With r2SCAN, we obtain for Mn2SiP3 (Imm2) an atomic volume of 20 Å³/atom.

Calculations on Li5BiS4 (R-3m, #166) with r2SCAN+D4 yield an atomic volume of 18 Å³/atom.

With r2SCAN+rVV10, we obtain for Bi2Hf2S7 (P-3m1) an atomic volume of 24 Å³/atom.

Calculations on silver antimony sulfide (C2/c, #15) with HSE06 yield an atomic volume of 23 Å³/atom. In the lab, AgSbS2 (Cc) shows a volume of 23.17 Å³/atom (diffraction).

Calculations on Y2Co3 (Immm, #71) with PBE yield an atomic volume of 18 Å³/atom.

With r2SCAN, we obtain for barium thorate (Pnma, #62) an atomic volume of 17 Å³/atom. Measurements on BaThO3 (Pm-3m) find a volume of 17.98 Å³/atom (diffraction).

Calculations on Cs3Fe2W9O30 (P1, #1) with r2SCAN+U yield an atomic volume of 15 Å³/atom.

With r2SCAN, we obtain for LaAuGe (P213) an atomic volume of 25 Å³/atom. Experimentally, LaAuGe (P63mc) has a volume of 23.45 Å³/atom (diffraction).

With r2SCAN, we obtain for LiEuSb (Pnma) an atomic volume of 26 Å³/atom.

With r2SCAN+U, we obtain for LiCo3Fe2O8 (R-3m) an atomic volume of 9 Å³/atom.

With r2SCAN+rVV10, we obtain for Tl2HfI6 (P4/mnc, #128) an atomic volume of 39 Å³/atom.

With r2SCAN+rVV10, we obtain for CuIn5Se8 (P-42m) an atomic volume of 27 Å³/atom.